[r²SCAN+U] copper technetium oxide (Cu2TcO3) [C2/m, no. 12]: largest atomic moment = 1.70 μB, magnetisation = 0.00 T, lead of parallel spins over the best other order = -7 meV per magnetic atom
[DFT-r2SCAN] sodium aluminum hydride (NaAlH4) [I41/a, no. 88]: volume = 11 Å³ per atom [experimental value: volume = 11.92 Å³/atom (diffraction)]
[PBEsol+DMFT at 600 K] CrTa11N12 [P-62m]: magnetic ions' share of the states at the poorer edge of the gap by DMFT, taken as 0 if there is no gap or a wide band sets it = 0.00 %
[r²SCAN+U+rVV10] NiSbO(PO4) [P-1] (remark: the magnetic order is undecided): largest atomic moment = 1.70 μB, magnetisation = 0.24 T, lead of parallel spins over the best other order = 0.0 meV per magnetic atom
[r²SCAN+U] copper ruthenium oxide (Cu3Ru4O12) [Im-3, no. 204]: bulk modulus = 236 GPa
[r²SCAN+rVV10] mercury zinc selenide (HgZn3Se4) [I-42m, no. 121], (110) surface: surface energy = 0.5 J/m²
[r²SCAN+rVV10 fit to orders] potassium chromium telluride (KCrTe2) [R-3m, no. 166]: magnon bandwidth by the fit to orders = 106 meV, Curie-Weiss temperature by the fit to orders = 405 K, mean-field Curie temperature by the fit to orders = 405 K
[DD-RSH-CAM] KCN [R3m]: theoretical excess of the least direct gap over the band gap by DD-RSH-CAM = 0.39 eV
[DFT-r2SCAN] magnesium beryllium molybdenum nitride (MgBeMo2N4) [R3m, no. 160]: shear modulus = 165 GPa, Young's modulus = 410 GPa
[DFT-r2SCAN] magnesium fluoride (MgF2) [P-62m, no. 189]: volume = 9 Å³ per atom [experimental value: MgF2 (P42/mnm): volume = 10.87 Å³/atom (diffraction)]
[DFT-r2SCAN] strontium zirconium silicide (SrZrSi) [P4/nmm, no. 129]: volume = 30 Å³ per atom
[DFT-r2SCAN] fluorite ZrO2: density = 6.21 g/cm³, energy above competing phases = 56 meV/atom, cohesive energy = 7.48 eV/atom [experimental value: density = 5.9 g/cm³ (cubic, stabilised with CaO); ZrO2 (P21/c): cohesive energy = 7.59 eV per atom (atomization enthalpy at 298 K, from measured heats, thermochemical cycle)]
[DFT-r2SCAN] ScPt2Zn [Fm-3m], (110) surface: surface energy = 1.3 J/m²
[r²SCAN+U+rVV10] iron tantalum oxide (FeTaO4) [P2/c, no. 13]: formation energy = -2.5 eV per atom
[r²SCAN+rVV10] zirconium tantalum sulfide (Zr3TaS8) [R-3m, no. 166]: density = 4.42 g/cm³, energy above competing phases = 38 meV/atom, cohesive energy = 5.85 eV/atom, states at Fermi level = 0.33 per eV per atom
[r²SCAN+rVV10] niobium nickel arsenide (NbNi2As3) [Pmmn, no. 59]: density = 8.25 g/cm³, energy above competing phases = 39 meV/atom, cohesive energy = 4.74 eV/atom, states at Fermi level = 0.33 per eV per atom
[DFT-r2SCAN] LiScSn [F-43m]: shear modulus = 36 GPa, Young's modulus = 90 GPa
[DFT-r2SCAN] lithium strontium phosphide (LiSrP) [P63/mmc, no. 194]: shear modulus = 40 GPa, Young's modulus = 93 GPa
[the RPA on a reaction (on r²SCAN's orbitals)] Ir2AsP3 [P21, no. 4], reaction: uptake_O2: energy given off on taking up O2 by the RPA = 4.97 eV per molecule
[r²SCAN+U] Sr2YMnO5 [P-42m]: largest atomic moment = 3.13 μB, magnetisation = 0.00 T, lead of parallel spins over the best other order = -5 meV per magnetic atom
[DFT-r2SCAN] Mn2Co3 intermetallic [R-3m, no. 166]: bulk modulus = 161 GPa
[r²SCAN+U] calcium chromium oxide (CaCr2O4) [Pmmn, no. 59]: volume = 12 Å³ per atom [experimental value: volume = 11.79 Å³/atom (diffraction)]
[DFT-r2SCAN] osmium silicide (Os2Si) [C2/m, no. 12]: net magnetic moment = 0.0 μB per atom
[PBEsol+DMFT at 600 K with a fixed double counting, paramagnetic] titanium indium oxide (Ti9In3O2) [C2/m, no. 12]: paramagnet's gap by DMFT = 0.0 eV, mass enhancement by DMFT = 1.44, electronic heat capacity coefficient γ by DMFT, per formula unit = 46.2 mJ/(mol K²), instantaneous local moment by DMFT = 1.67 μB, lasting local moment by DMFT = 0.42 μB